| crystal | symmetry | theory | V/N [Å^3/atom] | experimental value |
|---|---|---|---|---|
| monoclinic Na2ZnI4 | P2_1 | PBE | 41.6 | - |
| cubic LiTiIrPt | F-43m | r2SCAN | 13.7 | - |
| rhombohedral Na3AuS2 | R-3c | r2SCAN+rVV10 | 22.7 | volume = 23.31 Å³/atom (diffraction) |
| trigonal Cr2UO6 | P-31m | r2SCAN+U | 11.2 | volume = 11.07 Å³/atom (diffraction) |